Within rev-vdW-DF2, h-BN [No. 194] (uniaxial [112̄0] strain of -0.8%) (remark: doubtful) is found to have a hole mass (harmonic mean over directions) of 0.936 m_e. Within PBEsol, Pb3Si5 [Amm2] is found to have a volume of 26.5 Å³ per atom. Bi₄Sb₂STe₈ [No. 12] was studied in r2SCAN+rVV10, where its volume equals 33.3 Å³ per atom. Nb₂ZrBa₃O₉ [No. 164] was studied in PBE, where its density of states within about 0.4 eV of the Fermi level equals 0.228 states/eV per atom. Sn₂CGe [No. 115] was studied in PBEsol, where its formation energy equals 0.63 eV per atom. Within HSE06, Ge is found to have a computed band gap of 0.30 eV. Within PBE, Sn₃KP₃ [No. 62] (uniaxial [010] strain of -1.2%) is found to have a hole mass (harmonic mean over directions) of 0.672 m_e and a uniaxial stress, positive in tension of -0.769 GPa. Within PBE0, ordered CsCuBr₂.₅I₀.₅ [No. 42] is found to have a computed smallest direct gap of 1.087 eV. zinc-blende CdO ((001) biaxial strain, ε = +1.5%) was studied in LDA, where its lowest optical phonon at the zone centre (negative if imaginary) equals 336.0 cm⁻¹. Within PBE+D3(BJ), VAuO₂ [No. 166] (uniaxial [0001] strain of +2.25%) is found to have a net magnetic moment of 0.25 μB per atom. Within r²SCAN, Zn₆SeTe₅ [No. 8] is found to have a computed smallest direct gap of 1.684 eV. Within r2SCAN+rVV10, Hf2NbCr2N5 [R3m] is found to have a computed band gap of 0.00 eV. ZrO2 [P42/nmc] was studied in PBEsol, where its volume equals 11.0 Å³ per atom. In experiments on it, the volume is 11.16 Å³/atom (diffraction). Within LDA, Zr₂CN [No. 123] (uniaxial [001] strain of +3%) is found to have a lowest optical phonon at the zone centre (negative if imaginary) of 210.6 cm⁻¹. Sc2AlN3 [P-3m1] was studied in PBE (remark: without LO-TO splitting), where its highest zone-center phonon frequency equals 685 cm⁻¹. Within LDA, WIr₂TaO₈ [No. 35] is found to have a density of states within about 0.4 eV of the Fermi level of 0.296 states/eV per atom.